DFT results

Ta3NbRh4In2 (Amm2), +1.6% biaxial strain in the (010) plane; HSE; DOS near EF (about ±0.2 eV) 0.396 states/eV per atom; E_strain 7.334 meV atom⁻¹; average of the two in-plane principal stresses (tension taken as positive) 4.199 GPa
NiPt (R-3m, No. 166), on the lattice of RuPt; r²SCAN; DOS near EF (about ±0.2 eV) 1.162 states/eV per atom; average electron speed at the Fermi level 3.556 10⁵ m/s; spin polarization near EF -66.13 %; largest single-site spin moment (m_max) 0.974 μ_B [expt.: unstrained Ni0.5Pt0.5 (alloy, Fm-3m): ordered moment 0.28 μB (for Ni, magnetic diffuse neutron scattering)]
AsCd2Ge2P3 (C2, No. 5); r²SCAN+rVV10; volume per atom 22.9 Å^3/atom
SnSiGe2 (P3m1); PBEsol+SOC; volume per atom 25.0 Å^3/atom